Computed values

orthorhombic Sr5Ca (Pmmn, orthorhombic) by r²SCAN => lattice constant a 6.216 Å, lattice parameter b 12.57 Å, unit-cell edge length c 8.333 Å, crystal density 2.439 g/cm³, mean nearest-neighbor separation 4.121 Å, shortest interatomic contact 4.114 Å
CoIn (P6/mmm), Mg substituting for In (site 2 of 2), 1 in 18 by GGA-PBEsol => lattice constant a 5.156 Å, unit-cell edge length c 4.357 Å, doped-site bond distance d_avg, averaged over the 6 nearest neighbours 2.636 Å, ΔV_atom/V_atom -0.154 %
monoclinic PtCuAl4 (C2/m, monoclinic) by r²SCAN => lattice constant a 13.66 Å, lattice parameter b 4.102 Å, unit-cell edge length c 7.171 Å, crystal density 6.151 g/cm³, mean nearest-neighbor separation 2.509 Å, lattice angle β of the conventional cell 99.86 degrees
InSbSe, Te at the Sb position (Te_Sb) (site 2 of 2) in a sheet, 1 in every 12 substituted by r²SCAN => lattice constant a 4.121 Å, lattice parameter b 6.904 Å, geometric thickness (center to center of the outermost atoms) 4.258 Å, doped-site bond distance d_avg, averaged over the 3 nearest neighbours 2.885 Å, relative variation of the area per atom 1.235 %
Cd2Hg2STe3 (Pmm2) by r²SCAN => lattice constant a 4.545 Å, lattice parameter b 4.548 Å, unit-cell edge length c 12.67 Å
AgVO3 (C2/c) by HSE (remark: doubtful: this method may have relaxed the cell to another structure than the given one) => lattice constant a 10.89 Å, lattice parameter b 10.63 Å, unit-cell edge length c 5.787 Å [measured: a = 10.437, b = 9.897, c = 5.532 Å (X-ray diffraction, on the paper's own axes)]
rhombohedral Ca3Ni7Si2 (R-3m, rhombohedral) by GGA-PBEsol => lattice constant a 5.118 Å, unit-cell edge length c 22.72 Å, crystal density 5.676 g/cm³, mean nearest-neighbor separation 2.463 Å, shortest interatomic contact 2.275 Å
Ti3SiO8 (Pm) by r²SCAN => lattice constant a 5.686 Å, lattice parameter b 3.662 Å, unit-cell edge length c 8.704 Å
trigonal AgAl5 (P-3m1, trigonal), Pb at the Al position (Pb_Al) (site 1 of 3), 1 in every 20 substituted by r²SCAN => lattice constant a 2.904 Å, unit-cell edge length c 13.83 Å, doped-site bond distance d_avg, averaged over the 12 nearest neighbours 2.953 Å, ΔV_atom/V_atom 4.133 %
trigonal Ba7Sr4Ca (P-3m1, trigonal), La at the Sr position (La_Sr) (site 1 of 2), 1 in every 16 substituted by r²SCAN (remark: doubtful: the cells may be in different spin or electronic states, so their differences needn't come from the stated change) => lattice constant a 6.963 Å, unit-cell edge length c 17.16 Å, doped-site bond distance d_avg, averaged over the 8 nearest neighbours 4.149 Å, ΔV_atom/V_atom -0.252 %
Ge2SSe (P3m1) by rVV10 => lattice constant a 3.790 Å, unit-cell edge length c 7.907 Å
tetragonal NaTlO2 (I41/amd, tetragonal), Zn at the Na position (Zn_Na), 1 in every 8 substituted by r²SCAN => lattice constant a 4.722 Å, unit-cell edge length c 9.545 Å, doped-site bond distance d_avg, averaged over the 6 nearest neighbours 2.265 Å, ΔV_atom/V_atom -0.887 %
cubic ordered Hg0.75Zn0.25S (P-43m, cubic), Cd at the Zn position (Cd_Zn), 1 in every 4 substituted by r²SCAN => lattice constant a 5.819 Å, doped-site bond distance d_avg, averaged over the 4 nearest neighbours 2.540 Å, ΔV_atom/V_atom 1.629 %
trigonal Co4Pd3Ni3 (P3m1, trigonal), Cu at the Ni position (Cu_Ni) (next to 9 Ni and 3 Pd), doped with 16.7% copper by r²SCAN => lattice constant a 2.604 Å, unit-cell edge length c 20.79 Å, doped-site bond distance d_avg, averaged over the 12 nearest neighbours 2.597 Å, ΔV_atom/V_atom 0.371 %
defect chalcopyrite HgAl2Te4, Cd at the Al position (Cd_Al) (site 2 of 2), 1 in every 10 substituted by r²SCAN => lattice constant a 6.198 Å, unit-cell edge length c 12.03 Å, doped-site bond distance d_avg, averaged over the 4 nearest neighbours 2.829 Å, ΔV_atom/V_atom 0.056 %
Ti2AlC MAX phase, Ir at the Al position (Ir_Al), doped with 12.5% iridium by r²SCAN => lattice constant a 3.039 Å, unit-cell edge length c 13.69 Å, doped-site bond distance d_avg, averaged over the 12 nearest neighbours 2.929 Å, ΔV_atom/V_atom -1.226 %
monoclinic Zr10AlSnSb4 (C2, monoclinic) by r²SCAN => lattice constant a 12.51 Å, lattice parameter b 11.19 Å, unit-cell edge length c 5.603 Å
Hf5Ga2C3 (C2/m) by r²SCAN => lattice constant a 5.693 Å, lattice parameter b 3.287 Å, unit-cell edge length c 16.67 Å
trigonal K2BaTa3O9 (P-3m1, trigonal), W at the Ta position (W_Ta) (site 2 of 2), 1 in every 6 substituted by r²SCAN => lattice constant a 5.677 Å, unit-cell edge length c 6.964 Å, doped-site bond distance d_avg, averaged over the 6 nearest neighbours 1.996 Å, ΔV_atom/V_atom -0.711 %
Ba2HfO4 (I4/mmm), Ta substituting for Hf, 1 in 5 by r²SCAN => lattice constant a 4.146 Å, unit-cell edge length c 13.45 Å, doped-site bond distance d_avg, averaged over the 6 nearest neighbours 2.030 Å, ΔV_atom/V_atom -0.572 %
tetragonal AlP (aluminum phosphide) (P42/mnm, tetragonal), Se at the P position (Se_P), 1 in every 32 substituted by r²SCAN => lattice constant a 6.649 Å, unit-cell edge length c 3.903 Å, doped-site bond distance d_avg, averaged over the 4 nearest neighbours 2.521 Å, ΔV_atom/V_atom 0.327 %
rhombohedral LiNbO2 (lithium niobite) (R3m, rhombohedral), Ti at the Nb position (Ti_Nb), 1 in every 13 substituted by r²SCAN => lattice constant a 2.896 Å, unit-cell edge length c 15.84 Å, doped-site bond distance d_avg, averaged over the 6 nearest neighbours 2.098 Å, ΔV_atom/V_atom -0.375 %
MAX-phase V2GaC, Br at the C position (Br_C), 1 in every 8 substituted by r²SCAN => lattice constant a 2.958 Å, unit-cell edge length c 13.10 Å, doped-site bond distance d_avg, averaged over the 6 nearest neighbours 2.400 Å, ΔV_atom/V_atom 5.323 %
triclinic In5SnSb3Te (P1, triclinic) by r²SCAN => lattice constant a 6.593 Å, lattice parameter b 8.067 Å, unit-cell edge length c 8.076 Å, crystal density 5.499 g/cm³, mean nearest-neighbor separation 2.822 Å, mean separation ⟨d⟩ between antimony and its 4 closest neighbors 2.844 Å
monoclinic PbCO2Cl (C2/m, monoclinic), B at the C position (B_C), 1 in every 8 substituted by HSE => lattice constant a 6.046 Å, lattice parameter b 5.996 Å, unit-cell edge length c 9.650 Å, doped-site bond distance d_avg, averaged over the 2 nearest neighbours 1.294 Å, ΔV_atom/V_atom 0.530 %
trigonal ordered Sc0.5Ga0.5N (P3m1, trigonal), Si at the Ga position (Si_Ga), 1 in every 9 substituted by r²SCAN => lattice constant a 3.375 Å, unit-cell edge length c 5.245 Å, doped-site bond distance d_avg, averaged over the 4 nearest neighbours 1.800 Å, ΔV_atom/V_atom -0.266 %
rhombohedral FePt2Au (R-3m, rhombohedral) by r²SCAN => lattice constant a 2.777 Å, unit-cell edge length c 27.41 Å, crystal density 17.50 g/cm³, mean nearest-neighbor separation 2.660 Å, shortest interatomic contact 2.621 Å
LiNbO3-type lithium tantalate, Co at the Li position (Co_Li), 1 in every 8 substituted by r²SCAN => lattice constant a 5.133 Å, unit-cell edge length c 13.85 Å, doped-site bond distance d_avg, averaged over the 6 nearest neighbours 2.156 Å, ΔV_atom/V_atom 0.239 %
PtCuAl6 (P4/mmm) by r²SCAN => lattice constant a 3.951 Å, unit-cell edge length c 7.647 Å
trigonal Mg3RuZn8 (P3m1, trigonal) by r²SCAN => lattice constant a 5.054 Å, unit-cell edge length c 8.112 Å
CdHgS2, (100) film, about 10 Å thick ({110} on the underlying cubic axes) by GGA-PBEsol => lattice constant a 4.141 Å, lattice parameter b 11.67 Å, mean nearest-neighbor separation 2.487 Å, geometric thickness (center to center of the outermost atoms) 8.632 Å
Cu3AsS4 (I-42m), N substituting for S, 1 in 16 by r²SCAN => lattice constant a 5.206 Å, unit-cell edge length c 10.38 Å, doped-site bond distance d_avg, averaged over the 4 nearest neighbours 1.930 Å, ΔV_atom/V_atom -3.008 %